Q: What does PET-OMAD-S+D3(BJ) (machine-learned potential) give for Cd$_{3}$Se$_{2}$Te (space group Cmc2$_{1}$) (remark: without LO-TO splitting)?
A: The highest zone-center phonon is 200 cm-1.

Q: What does PET-OMat-S (machine-learned potential) give for AlLa$_{2}$O$_{6}$V (space group P4/mmm) (remark: without LO-TO splitting)?
A: The highest zone-center phonon is 702 cm-1.

Task: estimate the PET-OMAD-S (machine-learned potential) result for ordered W$_{0.5}$Mo$_{0.5}$Si$_{2}$ (space group Cmmm) ((100) in-plane biaxial strain of -3%) (remark: without LO-TO splitting).
Answer: highest zone-center phonon 474 cm-1

Task: estimate the SevenNet-l3i5+D3(BJ) (machine-learned potential) result for Nb2ZrTiO8 (space group P-42m) (remark: without LO-TO splitting).
Answer: highest zone-center phonon 659 cm-1

Task: estimate the MACE-MPA-0 (machine-learned potential) result for GeAl2SnO6 (space group R3) (remark: without LO-TO splitting).
Answer: highest zone-center phonon 708 cm-1

Q: What does PET-OMat-S (machine-learned potential) give for C$_{3}$GeSi$_{2}$ (space group I$\bar{4}$m2) (using the PbSi$_{2}$C$_{3}$ cell parameters) (remark: without LO-TO splitting)?
A: The highest zone-center phonon is 688 cm-1.

Q: What does PBEsol give for wurtzite ZnS (space group P63mc) (remark: without LO-TO splitting)?
A: The highest zone-center phonon is 336 cm-1.
In experiments on ZnS (F-43m), the highest zone-centre phonon is 277 cm⁻¹ (Raman scattering at room temperature).

Task: estimate the PBEsol result for Li$_{3}$O$_{12}$W$_{4}$ (space group Im$\bar{3}$m) (remark: without LO-TO splitting).
Answer: highest zone-center phonon 884 cm-1

Q: What does LDA give for GaAlP2 (space group P-4m2) (remark: without LO-TO splitting)?
A: The highest zone-center phonon is 443 cm-1.

Task: estimate the PET-OMat-S (machine-learned potential) result for ordered Zr$_{0.5}$Ti$_{0.5}$O$_{2}$ (space group C2/m) (remark: without LO-TO splitting).
Answer: highest zone-center phonon 827 cm-1
In the lab, Zr0.5Ti0.5O2 (zirconium titanate, Zr/Ti disordered, Pbcn) shows a highest zone-centre phonon of 790 cm⁻¹ (powder, Raman spectroscopy).

Task: estimate the PET-OMAD-S+D3(BJ) (machine-learned potential) result for Cu2In2S3Se (space group C2) (remark: without LO-TO splitting).
Answer: highest zone-center phonon 324 cm-1

Q: What does PET-OMat-S (machine-learned potential) give for Ti3P2S3 (space group P-62m) (remark: without LO-TO splitting)?
A: The highest zone-center phonon is 406 cm-1.

Q: What does PET-OMat-S (machine-learned potential) give for delta-AuSn (space group P63/mmc) (remark: without LO-TO splitting)?
A: The highest zone-center phonon is 153 cm-1.

Q: What does RPBE give for Li3BiO4 (space group Pmn21) (remark: without LO-TO splitting)?
A: The highest zone-center phonon is 581 cm-1.

Q: What does rigid-ion Morse (force field) give for CaSrZr2O6 (space group P4/mmm) (remark: without LO-TO splitting)?
A: The highest zone-center phonon is 920 cm-1.

Task: estimate the PBEsol result for AsNbO$_{4}$ (space group P$\bar{1}$) (remark: without LO-TO splitting).
Answer: highest zone-center phonon 904 cm-1

Task: estimate the PBEsol result for C (space group Fd-3m) (-1.5% uniaxial strain along [110]) (remark: without LO-TO splitting).
Answer: highest zone-center phonon 1344 cm-1
In the lab, unstrained C (diamond, Fd-3m) shows a highest zone-centre phonon of 1332 cm⁻¹ (single crystal, T2g, Raman).

Q: What does PET-OMat-S+D3(BJ) (machine-learned potential) give for BaO$_{6}$SnSrTi (space group Pmmm) (remark: without LO-TO splitting)?
A: The highest zone-center phonon is 751 cm-1.

Task: estimate the LDA result for ordered Sn$_{0.3}$Si$_{0.7}$ (space group R3m) (remark: without LO-TO splitting).
Answer: highest zone-center phonon 484 cm-1

Task: estimate the PET-MAD-S 1.6 (machine-learned potential) result for Hf2Ti3C5 (space group R-3m) (remark: without LO-TO splitting).
Answer: highest zone-center phonon 713 cm-1

Q: What does PBEsol give for Pd3Al (space group Pm-3m) (remark: without LO-TO splitting)?
A: The highest zone-center phonon is 240 cm-1.

Task: estimate the LDA result for InTe (space group P-6m2) (remark: without LO-TO splitting).
Answer: highest zone-center phonon 209 cm-1

Task: estimate the GFN1-xTB (tight binding) result for anatase O$_{2}$Ti ((100)-plane biaxial strain: -3%, cell clamped out of plane) (remark: without LO-TO splitting).
Answer: highest zone-center phonon 625 cm-1
As measured, unstrained O2Ti (anatase, I41/amd) has a highest zone-centre phonon of 639 cm⁻¹ (powder, Raman).

Task: estimate the PBEsol result for AlGaNP (space group Pm) (remark: without LO-TO splitting).
Answer: highest zone-center phonon 665 cm-1